With HSE06, we obtain for LuHfTaO6 [P21/c] (remark: without LO-TO splitting) a highest optical phonon frequency at Γ of 837 1/cm. Calculations on Y2Hf2O7 pyrochlore with HSE06 (remark: without LO-TO splitting) yield a highest optical phonon frequency at Γ of 806 1/cm. Calculations on Sr3LaTa3O11(O2) [P1] with r2SCAN (remark: without LO-TO splitting) yield a highest optical phonon frequency at Γ of 925 1/cm. With r2SCAN, we obtain for Y2GaAlO6 [P21/c] (remark: without LO-TO splitting) a highest optical phonon frequency at Γ of 706 1/cm. With r2SCAN, we obtain for Tm2Hf2O7 [Ama2] (remark: without LO-TO splitting) a highest optical phonon frequency at Γ of 828 1/cm. With r2SCAN, we obtain for Sc2TiO5 [C2/c] (remark: without LO-TO splitting) a highest optical phonon frequency at Γ of 746 1/cm. Calculations on Ca3Ga3TaSi2O14 [P321] with r2SCAN (remark: without LO-TO splitting) yield a highest optical phonon frequency at Γ of 998 1/cm. With HSE06, we obtain for Ca3WO6 [R3] (remark: without LO-TO splitting) a highest optical phonon frequency at Γ of 822 1/cm. Experimentally, Ca3WO6 (P21/c) has a highest zone-centre phonon of 811 cm⁻¹ (powder, Raman). Calculations on spinel Zr3N4 with r2SCAN (remark: without LO-TO splitting) yield a highest optical phonon frequency at Γ of 784 1/cm. With HSE06, we obtain for SrScAlO4 [Pnma] (remark: without LO-TO splitting) a highest optical phonon frequency at Γ of 733 1/cm. Calculations on kyanite (Al2SiO5) with r2SCAN (remark: without LO-TO splitting) yield a highest optical phonon frequency at Γ of 1021 1/cm. Calculations on Al2ZrO5 [Cmcm] with r2SCAN (remark: without LO-TO splitting) yield a highest optical phonon frequency at Γ of 858 1/cm. With r2SCAN, we obtain for ScGaO3 [C2/m] (remark: without LO-TO splitting) a highest optical phonon frequency at Γ of 742 1/cm. With r2SCAN, we obtain for Ca2DyTaO6 [R3] (remark: without LO-TO splitting) a highest optical phonon frequency at Γ of 738 1/cm. With r2SCAN+rVV10, we obtain for SrBe4SnO7 [P6_3mc] (remark: without LO-TO splitting) a highest optical phonon frequency at Γ of 964 1/cm. With r2SCAN, we obtain for Sc3InO6 [R3] (remark: without LO-TO splitting) a highest optical phonon frequency at Γ of 642 1/cm. Calculations on ThZr2O6 [C2/m] with r2SCAN (remark: without LO-TO splitting) yield a highest optical phonon frequency at Γ of 719 1/cm. With HSE06, we obtain for ThHf2O6 [C2/c] (remark: without LO-TO splitting) a highest optical phonon frequency at Γ of 765 1/cm. With HSE06, we obtain for LaAsO4 [I4_1/amd] (remark: without LO-TO splitting) a highest optical phonon frequency at Γ of 872 1/cm. With r2SCAN+rVV10, we obtain for Mg10Cd4SnTe16 [Imm2] (remark: without LO-TO splitting) a highest optical phonon frequency at Γ of 292 1/cm. Calculations on LuYAl2O6 [Pmn2_1] with r2SCAN (remark: without LO-TO splitting) yield a highest optical phonon frequency at Γ of 734 1/cm. With r2SCAN, we obtain for NdSm2Ta3O12 [C2/c] (remark: without LO-TO splitting) a highest optical phonon frequency at Γ of 819 1/cm. With r2SCAN, we obtain for DyNbO4 [I4_1/a] (remark: without LO-TO splitting) a highest optical phonon frequency at Γ of 801 1/cm. Calculations on Ra3(AsO4)2 [R-3m] with r2SCAN (remark: without LO-TO splitting) yield a highest optical phonon frequency at Γ of 826 1/cm. Calculations on Ca2HfZrO6 [P21/c] with HSE06 (remark: without LO-TO splitting) yield a highest optical phonon frequency at Γ of 790 1/cm. Calculations on BaLa6O4(PO4)4 [P-1] with HSE06 (remark: without LO-TO splitting) yield a highest optical phonon frequency at Γ of 1107 1/cm. With r2SCAN, we obtain for BaPa2O6 [C2/m] (remark: without LO-TO splitting) a highest optical phonon frequency at Γ of 670 1/cm. Calculations on CaMgS2 [Pmmn] with r2SCAN (remark: without LO-TO splitting) yield a highest optical phonon frequency at Γ of 312 1/cm. With r2SCAN, we obtain for Li4Sc3Zr7Ir8Cu3Sn6Sb4 [Cm] (remark: without LO-TO splitting) a highest optical phonon frequency at Γ of 400 1/cm. Calculations on CaNdNiTaO6 [P2_1] with r2SCAN+U (remark: without LO-TO splitting) yield a highest optical phonon frequency at Γ of 784 1/cm. With HSE06, we obtain for normal spinel MgAl2O4 (remark: without LO-TO splitting) a highest optical phonon frequency at Γ of 774 1/cm. In experiments on it, the highest zone-centre phonon is 768 cm⁻¹ (cubic spinel, single crystal, confocal Raman). With r2SCAN, we obtain for Ca2ErTaO6 [R3] (remark: without LO-TO splitting) a highest optical phonon frequency at Γ of 794 1/cm.